Simulation summary

Formula, Space group, Case, experimental value, Method, Theoretical min. direct gap [eV]
(11-20) Zr2HfS6 surface, P-3m1, thickness t = 4.7 Å, -, HSE06, 1.378
HfS2, R-3m, "two-dimensional crystal, N = 2 layers", -, r2SCAN+rVV10, 2.384
Pb2SSe, P4/nmm, -, "PbS0.5Se0.5 (alloy, Fm-3m): band gap 0.33 eV (300 K)", TASK, 1.400
(100) SnKBr3 surface, Cmcm, thickness t = 6.4 Å, -, HISS, 2.107
(11-20) Bi2CuCs5 surface, R-3m, thickness t = 6.4 Å, -, HSE06, 0.486
Ga2GeTe, I-42d, -, -, HISS, 1.283
GaInSe2, Pmm2, -, -, HSE06+D3, 1.491
Ga3AlP3Sb, R3m, -, -, r2SCAN, 0.170
(100) BiCaLi surface, Pnma, thickness t = 3.8 Å, -, HSE06, 1.383
(010) orthorhombic KCNS surface, -, thickness t = 9.9 Å, -, HSE06@PBE, 5.338
SnTeS4, P2/m, "two-dimensional crystal, N = 2 layers", -, rVV10, 1.074
(11-20) HfZnN2 surface, P3m1, thickness t = 4.8 Å, -, r2SCAN+rVV10, 2.313
Pb5SSe4, I4/m, "(001) surface, 12.1 Å film", -, r2SCAN, 1.482
Mo4WS4Se6, Cm, "two-dimensional crystal, 1-layer", -, HSE06+D3(BJ), 2.088
(100) AlCaSiN3 surface, P21, thickness t = 9.8 Å, "bulk AlCaSiN3 (alloy, Cmc21): band gap 5.0 eV", HSE06, 3.406
GaGe2Sb, I-42d, "(110) surface, 4.2 Å film", -, HSE06, 0.336